Compound & Space group & Case & Method & Remark & Result & experimental value \\
\hline
CsGd$_{2}$CuS$_{4}$ & #63 & - & DFT-r2SCAN & - & crystal density 5.34 g/cm^3; decomposition energy (negative if stable) -26 meV per atom; crystal binding energy relative to isolated atoms 4.93 eV/atom & - \\
Y5Ga2Sb2 & Cmce & - & DFT-r2SCAN & - & ΔE$_{f}$ -1.01 eV/atom & - \\
IrSbSe$_{4}$ & #12 & - & DFT-HSE06 & - & calculated band-gap energy 0.00 eV & - \\
ThMn$_{2}$Ge$_{2}$ & #139 & (001) slab & DFT-r2SCAN & - & E$_{surf}$ 1.47 J/m2 & - \\
Sr4As2O & I4/mmm & - & r2SCAN+rVV10 & - & net magnetization 0.00 μB per atom & - \\
MnIrSi & #62 & - & DFT-r2SCAN & - & net magnetization 0.00 μB per atom & - \\
ScPtZn2 & Pmmn & (011) surface & DFT-r2SCAN & - & work function Φ 3.55 eV & - \\
CaAg$_{2}$Cd$_{9}$ & #141 & - & DFT-r2SCAN & - & ΔE$_{f}$ -0.14 eV/atom & - \\
Cu$_{4}$SnP$_{10}$ & #160 & - & DFT-r2SCAN & - & crystal density 4.18 g/cm^3; decomposition energy (negative if stable) -24 meV per atom; crystal binding energy relative to isolated atoms 3.69 eV/atom & - \\
chalcopyrite AgAlS$_{2}$ & #122 & - & evGW0 from r2SCAN & - & evGW0 direct band gap 3.64 eV & band gap = 3.19 eV (single crystal, 300 K, thermoreflectance) \\
Y$_{3}$Cu$_{4}$ScW$_{8}$O$_{32}$ & #5 & - & DFT-HSE06 & - & calculated band-gap energy 2.37 eV & - \\
YScIn & #194 & - & r2SCAN+rVV10 & - & G 30 GPa; E 78 GPa & - \\
Sc$_{2}$ZrN & #71 & (103) slab & r2SCAN+rVV10 & - & work function Φ 3.18 eV & - \\
ScRh2Tl & Fm-3m & (331) surface & DFT-r2SCAN & - & work function Φ 3.85 eV & - \\
Ag$_{5}$In$_{3}$ & #15 & - & DFT-r2SCAN & - & volume 19.3 Å3/atom & - \\
CuBC$_{4}$N$_{4}$ & #215 & (110) slab & the study of adsorption in HSE06+D4 (starting from r2SCAN's structures) & - & adsorption energy of hydrogen from HSE06 with the D4 dispersion correction 0.84 eV & - \\
Pd$_{3}$Ge$_{2}$ & #63 & (130) slab & RPBE & - & work function Φ 4.45 eV & - \\
MgCd$_{2}$ZnO$_{4}$ & #74 & - & r2SCAN+rVV10 & - & crystal density 7.05 g/cm^3; decomposition energy (negative if stable) 70 meV per atom; crystal binding energy relative to isolated atoms 3.95 eV/atom & - \\
CaPrCrO4 & Cmc21 & - & PET-OMat corrected by r2SCAN+U, by classical dynamics & an upper limit & log₁₀ D*(O) (value or upper bound, 1200 K, 2% O vacancies, MD with a DFT-corrected MLIP) -7.59 cm²/s; log₁₀ σ_O (ionic, 1200 K, 2% of O sites vacant, value or upper limit) -2.38 log₁₀ of S/cm & - \\
MgZnO$_{2}$ & #26 & (010) slab & DFT-r2SCAN & - & ionisation energy 6.51 eV & - \\
CdGaSbS & #160 & - & DFT-HSE06 & - & calculated band-gap energy 0.90 eV & - \\
NaSrTa$_{2}$O$_{6}$ & #65 & - & r2SCAN+rVV10 & - & calculated band-gap energy 0.00 eV & - \\
Ta$_{6}$AlSb & #200 & - & DFT-r2SCAN & - & volume 17.9 Å3/atom & - \\
Hf$_{3}$Al$_{3}$N & #227 & - & DFT-r2SCAN & - & volume 15.9 Å3/atom & - \\